First-principles data

With PW91, we obtain for R8 Ge a V/N of 21.8 Å^3/atom. Measurements on Ge (Fd-3m) find a volume of 22.64 Å³/atom (298 K, diffraction).
With DFT-PBEsol, we obtain for YPt2Si2 in P4/nmm a near-Fermi-level density of states (DOS, window half-width ≈ 0.2 eV) of 0.487 states/eV per atom.
Calculations on Ca2AgSn in Amm2 (-2.4% uniaxial strain along [001]) with DFT-PBEsol yield a computed electronic band gap of 0.00 eV.
Calculations on Hg2SSe in Amm2 (in the unit cell of Pb2SSe) with rVV10 yield a ⟨dNN⟩ of 2.665 Å and an average distance from the Hg site to its 5 nearest neighbors of 3.006 Å.
With DFT-PBEsol, we obtain for Pt8Ge3Si5 in Pm a shortest Ge–neighbor distance in the first coordination shell of 2.486 Å and a maximum first-shell Ge–neighbour separation r_max of 2.938 Å.
Calculations on TaMoS4 in P-6m2 with rVV10 yield a computed electronic band gap of 0.00 eV.
Calculations on LuSnPBr in R3m with DFT-PBE (remark: doubtful: it includes the strain energy of another functional's geometry) yield a heat of formation of -0.89 eV per atom.
With DFT-PBEsol, we obtain for CuGaCd in Pmmm (-2.25% biaxial strain in the (001) plane, other dimensions held) (remark: doubtful) an E(ε) − E(0) of 18.71 meV per atom and an avg. in-plane stress (+ = tension) of -6.314 GPa.
With DFT-PBE, we obtain for SrPdO2 in P4/mmm (on the lattice of BaPdO2) a ⟨vF⟩ of 2.242 10⁵ m/s, a Hill-averaged shear modulus GH of 32.27 GPa, a modulus of elasticity (Hill average) of 82.74 GPa, an elastic stiffness coefficient c11 of 160.2 GPa, an elastic stiffness coefficient c12 of 99.79 GPa and an elastic stiffness coefficient c13 of 7.63 GPa.
Calculations on InBAl2N4 in Pm with DFT-PBEsol yield a conduction-band effective mass of 0.27 m_0.
With CHGNet 0.3.0 (machine-learned potential), we obtain for MgZrOs2C4 in P4mm (-2% biaxial strain parallel to (110)) an E(ε) − E(0) of 9.242 meV per atom and an avg. in-plane stress (+ = tension) of -6.189 GPa.
Calculations on Na3FeP2 in Ibam with DFT-PBE yield a unit-cell edge length a of 6.831 Å, a lattice parameter b of 13.02 Å and a c of 5.698 Å.
With DFT-PBE, we obtain for SnTi2O6 in C222 a heat of formation of -2.46 eV per atom.
With DFT-PBEsol, we obtain for a sheet of In6Te3SeS2 a computed electronic band gap of 1.42 eV.
With SevenNet-0+D3(BJ) (machine-learned potential), we obtain for Al8P5As3 in Pm a bulk modulus B0 of 89 GPa.
With vdW-DF-C09, we obtain for Ga2PCl in P-6m2 a directionally averaged hole effective mass (harmonic mean) of 0.992 m_0.
With Stillinger-Weber (force field), we obtain for Hg3Zn5Se8 in P3m1 (remark: without LO-TO splitting) an ω_max(Γ) of 326 cm-1.
Calculations on In5AlN4P2 in Cm with PBE+D3(BJ) yield a computed electronic band gap of 0.00 eV.
With GFN1-xTB (tight binding), we obtain for SnGe3 in R3m (+2% biaxial strain parallel to (11-20), zero out-of-plane strain) an E(ε) − E(0) of 9.511 meV per atom and an avg. in-plane stress (+ = tension) of 2.718 GPa.
Calculations on La2ScGaO6 in P4/mmm with DFT-PBE yield a computed direct band gap of 2.908 eV.
With DFT (LDA), we obtain for Sn2Sb2O5 in P-3m1 a V/N of 15.4 Å^3/atom.
Calculations on NiAuSn6Bi2 in C2 (-2.25% biaxial strain parallel to (010)) with DFT-PBEsol yield a unit-cell edge length a of 6.339 Å, a lattice parameter b of 12.01 Å, a c of 6.320 Å, a D_calc of 9.563 g/cc, a ⟨dNN⟩ of 2.721 Å and a shortest Ni–neighbor distance in the first coordination shell of 2.643 Å.
With DFT-PBEsol, we obtain for rocksalt VC in Fm-3m (under an applied pressure of 6 GPa) a near-Fermi-level density of states (DOS, window half-width ≈ 0.2 eV) of 0.536 states/eV per atom and a ⟨vF⟩ of 4.855 10⁵ m/s.
Calculations on In2AlPAs2 in P3m1 with PET-OMAD-S (machine-learned potential) yield an elastic stiffness coefficient c44 of 25.44 GPa.
Calculations on K2SeO in P63mc (-0.8% uniaxial strain along [0001]) with PBE0@PBE yield a computed direct band gap of 2.979 eV.
Calculations on MgZn5O6 in Cm (-2.4% axial strain in the [100] direction) with PBE+D3 yield a directionally averaged hole effective mass (harmonic mean) of 0.628 m_0.
Calculations on CaCH2S3Cl in C2/m with BLYP yield a conduction-band effective mass of 0.70 m_0.
Calculations on C14 Laves phase NbFe2 with PW91 yield a near-Fermi-level density of states (DOS, window half-width ≈ 0.4 eV) of 1.390 states/eV per atom, an electron spin polarization in an energy window around EF of -5.24 % and a maximum local spin moment of 1.342 μB.
Calculations on spinel CoGa2O4 (-1% axial strain in the [110] direction) with revPBE yield a computed electronic band gap of 0.77 eV. Measurements on unstrained CoGa2O4 (spinel, Fd-3m) find a band gap of 3.55 eV.
With SevenNet-l3i5+D3(BJ) (machine-learned potential), we obtain for CuAu-ordered InGaP2 in P-4m2 a V/N of 22.7 Å^3/atom.
Calculations on Ti4Al2CN in P-3m1 (in the unit cell of Zr4Al2CN) with DFT (LDA) yield a near-Fermi-level density of states (DOS, window half-width ≈ 0.2 eV) of 0.465 states/eV per atom.
Calculations on tau-boride Zr2Co21B6 with DFT-PBE yield a heat of formation of -0.28 eV per atom.